Calculated properties

LDA gives a freestanding sheet of HfPtSSe3 (Pm) (1L) (remark: doubtful) an electron affinity χ of 5.02 eV.
EAM (force field) gives the (010) surface plane of Ni-Cu-Al compound NiCuAl (Cm) (4.1 Å thick) a surface formation energy of 1.66 J/m².
PBE gives MgCdPI (P3m1) (with -1% equibiaxial strain parallel to (0001) in the ordered crystal's frame) (remark: doubtful) a calculated largest gap near E_F of 0.389 eV.
PBE predicts that O substituting for N (next to 2 Hf and 4 Ti) in HfTi4N5 (C2/m) (1 in 15) has a lattice parameter a of 10.13 angstrom, a b-axis lattice constant of 3.060 angstrom, a lattice parameter c of 7.480 angstrom, a mean dopant–neighbour distance over the 6 closest atoms of 2.266 angstrom and a relative change in mean atomic volume of 0.320 %.
PET-MAD-S 1.6 (machine-learned potential) gives ordered K0.5Na1.5Ga3 (I4mm) an enthalpy of formation of -0.17 eV/atom.
r2SCAN+D4 gives willemite-II silicon nitride a calculated largest gap near E_F of 4.619 eV and a calculated energy separation between the highest filled and lowest empty states of 4.619 eV. As measured, Si3N4 (amorphous) has a band gap of 5.0 eV (stoichiometric).
HSE06 predicts that a neutral missing aluminum atom (v_Al) (site 1 of 4) in ordered AlTe0.25Se0.25S0.5 (P3m1) (32-atom simulation cell) has a calculated largest gap near E_F of 0.769 eV, a calculated energy separation between the highest filled and lowest empty states of 0.000 eV and a maximum site-projected spin moment of 0.091 Bohr magnetons.
r2SCAN+D3(BJ) predicts that a freestanding sheet of zinc thiogallate (R-3m) (2-layer) has an IP of 5.48 eV.
PBEsol predicts that the (10-11) surface plane of Au-Al compound Au4Al (R-3m) (7.7 Å thick) has an electron work function of 4.87 eV.
vdW-DF-cx gives Ge substituting for Sb in rhombohedral Sb (R-3m) (3.12% Ge) (remark: doubtful) an electronic density of states near the Fermi level (within about 0.4 eV) of 0.202 states/eV per atom.
LDA predicts that a freestanding sheet of iron selenide (P4/nmm) (2-layer) (remark: doubtful) has an electron work function of 4.46 eV. When FeSe (P4/nmm) is measured, the work function is 5.05 eV (on the (001) face, by laser photoemission, on a cleaved crystal).
PBEsol gives the (010) surface plane of Co-Fe compound CoFe (Cmmm) (11.9 Å thick) an electronic density of states near the Fermi level (within about 0.2 eV) of 0.989 states/eV per atom, a spin polarization ratio near the Fermi energy of -62.05 % and a maximum site-projected spin moment of 2.777 Bohr magnetons.